DFT (LDA) predicts that Mn3Cd3O8 (space group C2/m) (+1.5% uniaxial strain along [010]) has a largest spin moment on one atom of 3.832 μB.
PBE+U gives K6Ni2O5 (space group C2/m) a largest spin moment on one atom of 1.600 μB.
PBE+U predicts that Rb₂Li₃MnO₄ (space group Ibam, orthorhombic) has a largest spin moment on one atom of 3.710 μB.
DFT-PBE gives Cs₃NiGa₄ (space group Pmmn, orthorhombic) a largest spin moment on one atom of 0.000 μB.
DFT-PBE predicts that NbMnP (space group Pnma, orthorhombic) has a largest spin moment on one atom of 1.170 μB. Measurements on NbMnP (Pnma) find an ordered moment of 1.2 μB (for Mn).
WC gives a freestanding sheet of MnBi₂S₄ a largest spin moment on one atom of 4.154 μB.
BLYP gives NbMnCo₃Cu₃ (space group P4̄m2, tetragonal) a largest spin moment on one atom of 3.501 μB.
hybrid DFT (HSE06) gives spinel MgCr₂O₄ (remark: not the ground state) a largest spin moment on one atom of 2.478 μB. When MgCr2O4 (Fd-3m) is measured, the ordered moment is 2.63 μB (for Cr, 4.2 K).
DFT (r2SCAN) predicts that NaCo₂TlO₄ (space group C2/m, monoclinic) has a largest spin moment on one atom of 2.750 μB.
DFT (r2SCAN) predicts that La2CoVO6 (space group P21/c) has a largest spin moment on one atom of 2.640 μB.
DFT-PBEsol gives MgCo₃O₄ (space group Amm2, orthorhombic) (remark: not the ground state) a largest spin moment on one atom of 2.496 μB.
PBE+U predicts that Ca₄FeTaO₈ (space group Cmmm, orthorhombic) has a largest spin moment on one atom of 4.115 μB.
DFT (r2SCAN) predicts that V₂Fe₂O₃F₉ (space group P1, triclinic) has a largest spin moment on one atom of 4.080 μB.
DFT (r2SCAN) predicts that CoNbF₇ (space group P2₁/m, monoclinic) has a largest spin moment on one atom of 2.750 μB.
r²SCAN+rVV10 gives CoAuIn2 (space group Cmmm) (+3% biaxial strain in the (100) plane) a largest spin moment on one atom of 1.798 μB.
LAK predicts that CrVO4-type PVO4 (space group Cmcm) (spins alternating (001) planes) has a largest spin moment on one atom of 1.845 μB. As measured, PVO4 (Cmcm) has an ordered moment of 0.8 μB (for V, at 2 K, by neutron diffraction, on a powder).
DFT-PBE gives Cr₂F₅ (space group C2/c, monoclinic) a largest spin moment on one atom of 2.973 μB. Measurements on Cr2F5 (C2/c) find an ordered moment of 2.66 μB (for Cr, 2 K, neutron powder diffraction).
PBE+U predicts that 1T-Li₂MnO₂ (under uniaxial strain of +1% in the [0001] direction) has a largest spin moment on one atom of 4.539 μB.
DFT (r2SCAN) predicts that CaCuFeF₆ (space group P3̄1c, trigonal) has a largest spin moment on one atom of 4.140 μB.
DFT-PBE predicts that BaCoSnS₄ (space group I4̄, tetragonal) (in the BaCoSnSe₄ lattice) has a largest spin moment on one atom of 2.262 μB.
DFT-PBE gives TiVP₄O₁₄ (space group P1, triclinic) (+1% (001) biaxial strain) a largest spin moment on one atom of 0.792 μB, an energy relative to the unstrained cell of 0.911 meV/atom and a mean in-plane stress, positive in tension of 1.063 GPa.
PBE+U gives Ba₃PdCrO₆ (space group C2/c, monoclinic) a largest spin moment on one atom of 3.660 μB.
DFT-PBE predicts that Ba₂Ni₅Ga₄ (space group Cmce, orthorhombic) has a largest spin moment on one atom of 0.000 μB.
DFT (r2SCAN) predicts that O'3-NaNiO₂ (space group C2/m, monoclinic) has a largest spin moment on one atom of 0.847 μB. As measured, it has an ordered moment of 1 μB (monoclinic Jahn-Teller distorted layered structure, powder, for Ni, neutron diffraction).